At the rev-vdW-DF2 level, SrCaMgS3 (C2/c) (remark: doubtful: it includes the strain energy of another functional's geometry) shows a formation energy of -2.00 eV atom⁻¹.
According to RS-DDH, monoclinic Li₄AgAu₃S₄ (C2/m) has a calculated smallest valence-to-conduction band gap at the same k-point of 2.325 eV.
According to HSE06, Co4MnFe3 (Im-3m) has a cell volume per atom of 11.8 Å³ per atom.
At the HSE06 level, SrCu2SiS4 (I-42m) shows a θ_D from the mean sound velocity of 294.3 K.
At the r²SCAN level, tetragonal TiVSi (P4/nmm) (under uniaxial strain of +2% in the [100] direction) shows a calculated VBM–CBM gap of 0.00 eV.
At the SevenNet-0 (machine-learned potential) level, orthorhombic Ti₂Rh₄SiGe (Cmmm) shows a cell volume per atom of 14.3 Å³ per atom.
At the PBEsol level, ZnV2O6 (Amm2) (-1% biaxial strain in the (001) plane) shows an E(ε) − E(0) of 1.455 meV atom⁻¹ and a mean in-plane stress (negative in compression) of -1.575 GPa.
At the LDA level, orthorhombic AgPdO₂ (Pmmm) shows a density of electronic states g(E) within roughly 0.2 eV on either side of the Fermi level of 0.412 states/eV per atom and an average band velocity magnitude at E_F of 3.363 10⁵ m/s.
At the LDA level, rhombohedral InBSb₂ (R3m) shows a density of electronic states g(E) within roughly 0.2 eV on either side of the Fermi level of 0.316 states/eV per atom.
At the PBEsol level, Y3HfO (Pm-3m) shows an electrical resistivity at 300 K of 50.7 μΩ·cm.
In experiments on unstrained InSe (P63/mmc), the band gap is 1.34 eV (single crystal, 17 K, optical absorption edge). According to DD-r2SCANH, beta-InSe (under uniaxial strain of -1% in the [11̄00] direction) has a calculated smallest valence-to-conduction band gap at the same k-point of 1.714 eV.
According to r²SCAN, hexagonal CrSn₂ (P6₂22) (remark: not the ground state; without LO-TO splitting) has a highest-frequency Γ mode without LO–TO splitting of 135 cm-1.
At the r²SCAN level, cubic ZrIrAuIn (F4̄3m) shows a calculated VBM–CBM gap of 0.00 eV.
According to r²SCAN, monoclinic ordered ZnSe₀.₇₅Te₀.₂₅ (Cm) has a ρ_calc of 5.375 g cm⁻³, an average nearest-neighbour interatomic distance of 2.479 Å, a lattice parameter a of 15.16 Å, a unit cell dimension b of 4.085 Å, a lattice parameter c of 7.059 Å and a conventional unit-cell parameter β of 117.8 degrees.
According to HSE06, rhombohedral Mg₄RhPd₂Au (R3̄m) (under uniaxial strain of -2% in the [0001] direction) has a density of electronic states g(E) within roughly 0.2 eV on either side of the Fermi level of 0.369 states/eV per atom, an E(ε) − E(0) of 3.637 meV atom⁻¹ and a uniaxial stress σ (positive in tension) of -3.482 GPa.
At the TASK level, Ba2CdCu (R3m) (on the lattice of Ba2AgCu) shows a density of electronic states g(E) within roughly 0.2 eV on either side of the Fermi level of 0.845 states/eV per atom and an average band velocity magnitude at E_F of 3.918 10⁵ m/s.
At the PET-MAD-S 1.6 (machine-learned potential) level, YMoC2 (P63/mmc) shows a second-order elastic constant C44 of 149.6 GPa, a Poisson's ratio from the Hill-averaged bulk and shear moduli of 0.233, a longitudinal sound speed in the polycrystalline material of 7.537 km s⁻¹, a transverse wave speed c_T in a polycrystalline solid of 4.447 km s⁻¹ and a θ_D from the mean sound velocity of 632.5 K.
At the MACE-MPA-0 (machine-learned potential) level, rhombohedral GaAlNP (R3m) ((0001)-plane biaxial strain: +1%) shows a cell volume per atom of 16.1 Å³ per atom.
According to PET-OMat-S+D3(BJ) (machine-learned potential), orthorhombic KMg₃ZnPAs₂ (Pmm2) has a bulk modulus K of 35 GPa.
According to r²SCAN, monoclinic Sc₆NiRu₂Ir₃ (C2/m) has a cell volume per atom of 16.3 Å³ per atom.
At the GW (G0W0@r2SCAN) level, orthorhombic Mg₂TaN₃ (Cmc2₁) shows a calculated VBM–CBM gap of 4.58 eV.
According to PBEsol, monoclinic K₂Tl₃InBr₆ (C2) has a wavenumber of the lowest-lying optical phonon at the Brillouin zone centre (negative if imaginary) of 23.85 cm-1, a direction-averaged optical dielectric constant of 4.435 and a n_∞ (orientational average) of 2.106.
At the AM05 level, monoclinic ordered AlSb₀.₂₅As₀.₇₅ (P2₁) (remark: doubtful: it includes the strain energy of another functional's geometry) shows a formation energy of -0.20 eV atom⁻¹.
According to PET-OMat-S (machine-learned potential), tetragonal Ca₄Cd₄SiGe₃ (I4mm) has a transverse wave speed c_T in a polycrystalline solid of 2.377 km s⁻¹ and a θ_D from the mean sound velocity of 271.8 K.
At the r²SCAN level, tetragonal WPtCu (P4/nmm) shows a wavenumber of the lowest-lying optical phonon at the Brillouin zone centre (negative if imaginary) of 50.72 cm-1.
According to HISS, monoclinic Cs₄AuCuAs₂ (C2/m) (under uniaxial strain of +0.75% in the [100] direction) has a calculated smallest valence-to-conduction band gap at the same k-point of 1.820 eV.
At the PET-OMat-S (machine-learned potential) level, tetragonal Mg₂ZnSe₂Te (I4̄m2) shows a G_Hill of 16.44 GPa, a Hill-averaged Young's modulus of 43.81 GPa, a second-order elastic constant C11 of 71.87 GPa, a second-order elastic constant C12 of 22.07 GPa, a second-order elastic constant C13 of 36.19 GPa and a second-order elastic constant C33 of 59.65 GPa.
According to PBEsol, Tl2CdZnF6 (P4/mmm) (+2.4% biaxial strain in the (001) plane) has a calculated smallest valence-to-conduction band gap at the same k-point of 3.652 eV.
According to SCAN0, cubic CsGaH₄ (F4̄3m) has a calculated VBM–CBM gap of 6.70 eV.
At the r²SCAN level, trigonal InAl₅As₃Sb₃ (P3m1) ((112̄0)-plane biaxial strain: -0.5%) shows a calculated VBM–CBM gap of 0.78 eV.
According to PBEsol, Cs2MoF5 (P4/mmm) (remark: not the ground state) has a conduction-band effective mass of 0.72 m₀.
At the AM05 level, tetragonal SrNiRuGe₂ (I4̄m2) shows a density of electronic states g(E) within roughly 0.2 eV on either side of the Fermi level of 0.385 states/eV per atom.